Calculated properties

compound  symmetry  case  experiment  functional  remark  result
Bi2S3  R-3m  -  Bi2S3 (orthorhombic, Pnma): band gap = 1.3 eV  r2SCAN+rVV10  -  computed VBM–CBM gap 0.97 eV
Al3In  -  (0001)-oriented film, about 8 Å thick  -  MS2  doubtful  average DOS within approximately ±0.2 eV of the Fermi level 0.534 states/eV per atom
PtS2Se2Zr  P3m1  As-on-S substitution (next to 3 Zr), 1 in 8  -  rev-vdW-DF2  -  average DOS within approximately ±0.4 eV of the Fermi level 0.194 states/eV per atom
Mo2S3Se3W  Cm  -  -  PBE+D3(BJ)  -  mean interlayer distance 6.163 Å
scheelite-type AsO4Y  I41/a  (0 0 1) surface plane, 11.1 Å film  -  HSE06@PBE  -  VBM depth below vacuum 8.69 eV
GaIn5SeTe5  -  free-standing 2D crystal  -  AM05  doubtful  VBM depth below vacuum 5.34 eV
AgCu  P3m1  (11-20) surface plane, 6.9 Å film  -  GGA-PBEsol  -  average nearest-neighbor distance 2.517 Å; geometric slab thickness excluding atomic radii 5.680 Å; closest atom–atom distance 2.377 Å
HfMoN2O2  C2/m  -  -  r²SCAN  -  computed Eg (direct) 1.260 eV
NbTe4W  P-6m2  neutral Nb-on-W antisite defect, 24-atom cell, from the pure elements  -  MACE-MPA-0 (machine-learned potential)  doubtful: it includes the strain energy of another functional's geometry  E_f -0.94 eV
GeSb2Se4  R-3m  -  -  LDA  -  average volume per atom 23.2 Å3/atom
TaSiC2  R3m  (11-20) surface, 8.0 Å film  -  GGA-PBE  -  average nearest-neighbor distance 1.912 Å; geometric slab thickness excluding atomic radii 6.566 Å; closest atom–atom distance 1.813 Å
GeO4Si  Cmmm  neutral Ge-on-Si antisite defect, 24-atom cell, from the pure elements  -  GGA-PBE  -  E_f 3.09 eV
HfLiGa  P-6m2  (11-20) surface, 4.4 Å film  -  GGA-PBE  -  average DOS within approximately ±0.2 eV of the Fermi level 1.157 states/eV per atom
cubic F2Sr  Fm-3m  (3 1 1) surface plane, 8.8 Å film  F2Sr (fluorite, Fm-3m): surface energy = 0.42 J/m² (controlled cleavage)  r2SCAN+D3(BJ)-ATM  -  surface energy γ 1.13 J/m^2
NbS4W  P-6m2  Ta-on-Nb substitution, 1 in 4  -  rVV10  -  average DOS within approximately ±0.4 eV of the Fermi level 0.358 states/eV per atom
Cs3LaLu2S6  C2/m  -  -  r²SCAN  -  average volume per atom 29.5 Å3/atom